[PBEsol] HgCaGe [Pnma, No. 62]: density of states within about 0.4 eV of the Fermi level = 0.303 states/eV per atom, energy relative to the P63/mmc structure = -21.24 meV/atom
[r2SCAN] CoZn6Pd [P4/mmm], at 10 GPa: density of states within about 0.2 eV of the Fermi level = 0.449 states/eV per atom
[PET-OMAD-S (machine-learned potential)] Cd3MgSe3Te [Pmm2, No. 25], +1% biaxial strain in the (001) plane: energy relative to the unstrained cell = 1.498 meV/atom, mean in-plane stress, positive in tension = 1.039 GPa
[M06-2X] B4SbAsP2 [Pm, No. 6], +4.5% shear strain between [010] and [001]: calculated smallest direct gap = 3.433 eV
[r2SCAN] MnCr2 [C2/m, No. 12], -1.5% biaxial strain in the (010) plane: lattice constant a = 8.703 Å, lattice constant b = 2.831 Å, lattice constant c = 5.532 Å, density = 8.169 g/cm³, mean distance to the nearest neighbour = 2.389 Å, shortest distance from Cr to its first shell of neighbours = 2.387 Å
[BEEF-vdW] TiAsTe4 [P2/m, No. 10]: reflectance at 589 nm = 39.24 %, refractive index at 589 nm = 3.341, extinction coefficient at 589 nm = 1.775, refractive index at 193 nm = 1.511, extinction coefficient at 193 nm = 1.030
[PET-OMat-S (machine-learned potential)] NiTi3 [I4/mmm, No. 139]: formation energy = -0.09 eV per atom
[revTPSS] Ru2MoNb3 [P4/mmm, No. 123] (remark: doubtful): density of states within about 0.2 eV of the Fermi level = 0.777 states/eV per atom
[Stillinger-Weber (force field)] HgCd2Se3 [P3m1, No. 156]: bulk modulus = 53 GPa
[PET-OMat-S (machine-learned potential)] Cu4AgCo3 [P2/m, No. 10]: shear modulus (Hill average) = 54.81 GPa, Young's modulus (Hill average) = 146.2 GPa, Poisson's ratio (Hill average) = 0.333, longitudinal speed of sound in a polycrystal = 4.901 km/s, transverse speed of sound in a polycrystal = 2.451 km/s, elastic Debye temperature = 355.0 K
[r2SCAN] AlInCu2Se4 [C2, No. 5]: onset of strong absorption (10 per μm) = 1.909 eV, reflectance at 589 nm = 31.44 %, refractive index at 589 nm = 3.303, extinction coefficient at 589 nm = 0.868, refractive index at 193 nm = 2.539, extinction coefficient at 193 nm = 1.865
[PBEsol] Mo5Nb2 [C2/m, No. 12], -1.5% biaxial strain in the (001) plane: density of states within about 0.2 eV of the Fermi level = 0.521 states/eV per atom, energy relative to the unstrained cell = 10.43 meV/atom, mean in-plane stress, positive in tension = -7.044 GPa
[MACE-MPA-0 (machine-learned potential)] Sn3ZnMg2O6 [Cm, No. 8]: volume = 17.1 Å³ per atom
[HSE06] Mo4Rh8Co3Ni [Cm] (remark: doubtful): volume = 13.4 Å³ per atom
[BEEF-vdW] Al3Sc5C [P63/mcm, No. 193]: calculated band gap = 0.00 eV
[HSE06] wurtzite CdS [P63mc]: volume = 25.6 Å³ per atom [expt.: volume 25.12 Å³/atom (diffraction)]